{"formula": "Ta-Ni-Sn compound TaNi₆Sn", "sg": "P4/mmm", "xc": "PET-OMat-S (machine-learned potential)", "remark": "without LO-TO splitting", "top zone-centre optical mode [cm^-1]": 248}
{"formula": "HfS2", "sg": "Pca21", "observed": "HfS2 (P-3m1): highest zone-centre phonon 338 cm⁻¹ (Raman at room temperature)", "xc": "DFT (PBEsol)", "remark": "without LO-TO splitting", "top zone-centre optical mode [cm^-1]": 380}
{"formula": "InGa3P2Bi2", "sg": "Pm", "xc": "DFT (PBEsol)", "remark": "without LO-TO splitting", "top zone-centre optical mode [cm^-1]": 319}
{"formula": "Na2TiF6", "sg": "P-31m", "xc": "DFT (PBEsol)", "remark": "without LO-TO splitting", "top zone-centre optical mode [cm^-1]": 590}
{"formula": "Ta-Cr compound Ta₅Cr", "sg": "C2/m", "case": "+2% axial strain in the [001] direction", "xc": "r2SCAN meta-GGA", "remark": "without LO-TO splitting", "top zone-centre optical mode [cm^-1]": 233}
{"formula": "Na₂HfBr₂I₄", "sg": "C2/m", "xc": "r2SCAN meta-GGA", "remark": "without LO-TO splitting", "top zone-centre optical mode [cm^-1]": 191}
{"formula": "Hf-Nb-Ru-Zn compound HfNbRuZn", "sg": "I4/mmm", "xc": "PET-MAD-S 1.6 (machine-learned potential)", "remark": "doubtful: it relaxed to a cell whose proportions differ from the given one's by over 8%; without LO-TO splitting", "top zone-centre optical mode [cm^-1]": 235}
{"formula": "Zr-Ru-Cu compound Zr₄RuCu", "sg": "Cmmm", "case": "+0.5% (100) biaxial strain", "xc": "PET-OMAD-S (machine-learned potential)", "remark": "without LO-TO splitting", "top zone-centre optical mode [cm^-1]": 218}